Simulation summary

- AlO₃Sb [Cm], constrained to the SbGaO₃ lattice: r²SCAN calculated smallest direct gap 3.541 eV
- MnFe3PtNi3 [Cm]: HSE06 (remark: not the ground state) calculated VBM–CBM gap 0.00 eV
- copper molybdenum iodide Cu₂MoI₆ [R3̄]: PBEsol+DMFT largest paramagnetic-state d-shell local moment at long times 2.410 Bohr magnetons, maximum short-time (τ = 0) d-shell moment 2.814 Bohr magnetons
- ordered In₁.₅Al₀.₅NP [Pmm2]: PBEsol average volume per atom 18.5 Å3/atom
- zirconium molybdenum selenide Zr₃MoSe₆ [R3̄]: r²SCAN average volume per atom 22.6 Å3/atom
- tin mercury selenide Sn₄HgSe₅ [I4/mmm]: r²SCAN average volume per atom 26.5 Å3/atom
- La2Pd2Au3 [C2/m]: vdW-DF-cx DOS near EF (about ±0.2 eV) 0.446 states/eV per atom
- Zr-Ir compound ZrIr₇ [Fm3̄m], ε = +2% along [110], all other strain components zero: rMS-RPBEl DOS near EF (about ±0.2 eV) 0.757 states/eV per atom
- C2I4O2Pt2 [C2/c]: r²SCAN+D3(BJ) lattice constant a 10.66 Å, unit-cell parameter b 8.964 Å, c lattice constant 13.03 Å, density 5.481 g cm⁻³, average nearest-neighbor distance 1.879 Å, conventional-cell β 111.9 degrees
- SSeW [P6̄m2]: HSE06 calculated VBM–CBM gap 1.16 eV; vs experiment: SSeW (P3m1): optical gap 1.84 eV (film, 1 layer, photoluminescence band centre)
- Mg₃Se₂Te [Immm]: GLLB-SC calculated smallest direct gap 2.424 eV
- Ge4Sn4S2Te5Se [P2/m], +3% biaxial strain in the (001) plane: r²SCAN (remark: doubtful) average volume per atom 27.7 Å3/atom
- ordered NbMnRuAl₀.₇₅Ga₀.₂₅ [P4̄3m]: PBEsol total magnetic moment per atom 0.23 μ_B/atom
- Eu-Pd compound EuPd [Cmcm]: PBEsol+SOC largest local magnetic moment (spin contribution) 6.467 Bohr magnetons, largest magnitude of the atomic orbital moment μL 0.524 Bohr magnetons
- BaBiCuS₂Se [Cmcm]: r²SCAN calculated smallest direct gap 1.544 eV
- POCl3 [Pmn21], at 3 GPa: r²SCAN+D3(BJ) optical absorption threshold at 10 per micron 5.934 eV, R(589 nm) 8.167 %, refractive index n (λ = 589 nm) 1.800, extinction coefficient k at 589 nm 0.000, refractive index n (λ = 193 nm) 2.225, extinction coefficient k at 193 nm 0.302
- ordered Mg₀.₅Cd₀.₅S₀.₅Se₀.₅ [R3m]: r²SCAN+SOC E_f -1.17 eV per atom
- Mn-Co-Ga compound MnCo₅Ga₆ [Cmmm]: PBEsol DOS near EF (about ±0.4 eV) 0.628 states/eV per atom, spin polarization P close to the Fermi level -29.03 %, largest local magnetic moment (spin contribution) 1.697 Bohr magnetons
- ordered AgGaS₁.₅Se₀.₅ [R3m]: r²SCAN+D3(BJ) DOS near EF (about ±0.2 eV) 0.356 states/eV per atom
- InPtSi [Pnma]: MS2 calculated VBM–CBM gap 0.00 eV
- tetragonal AuBr₃Cs perovskite [I4/mmm], -0.8% biaxial strain parallel to (001): r²SCAN conduction-band effective mass 0.17 m₀
- Pt-Li compound Pt₂Li₃ [I4/mmm]: PBEsol average volume per atom 14.2 Å3/atom
- Ti-Cd compound Ti₅Cd₂ [C2/m], constrained to the Ti₅In₂ lattice: PBEsol DOS near EF (about ±0.2 eV) 1.358 states/eV per atom
- magnesium gallium phosphide Mg₃Ga₂P₄ [C2/c], external pressure of 6 GPa: PBE0 calculated smallest direct gap 2.194 eV
- Sc2Pd3Au4 [C2/m]: r²SCAN density 13.09 g cm⁻³, average nearest-neighbor distance 2.820 Å, lattice constant a 9.269 Å, unit-cell parameter b 4.078 Å, c lattice constant 8.568 Å, conventional-cell β 110.3 degrees
- MgCu2SnS4 [I-42m]: WC average volume per atom 20.7 Å3/atom
- antifluorite Mg2Ge [Fm-3m]: MACE-MPA-0 (machine-learned potential) E_f -0.27 eV per atom; vs experiment: formation enthalpy -115.2 kJ/mol (cubic, 298 K)
- InGaAl3Sb5 [R3m], R3m order with 7% unlike pairs: r²SCAN energy per atom referenced to the R3m-ordered phase with 14% unlike pairs 0.158 meV atom⁻¹
- BiSe₃Te [P2₁/m], external pressure of 6 GPa: r²SCAN DOS near EF (about ±0.2 eV) 0.113 states/eV per atom
- ordered Al₀.₇₅Ga₀.₂₅O [C2]: PET-OMat-S (machine-learned potential) average volume per atom 13.2 Å3/atom
- lanthanum sodium bismuth sulfide LaNa₂BiS₄ [P2/m], constrained to the LaAg₂BiS₄ lattice: HSE06 calculated smallest direct gap 2.841 eV
- Ir-Cu compound Ir₈Cu [I4/mmm]: r²SCAN elastic modulus C33 556.6 GPa, elastic modulus C44 205.1 GPa, Hill-averaged Poisson ratio 0.275, longitudinal sound speed in the polycrystalline material 5.253 km/s, polycrystalline transverse sound velocity 2.925 km/s, elastic-constant Debye temperature TD 402.2 K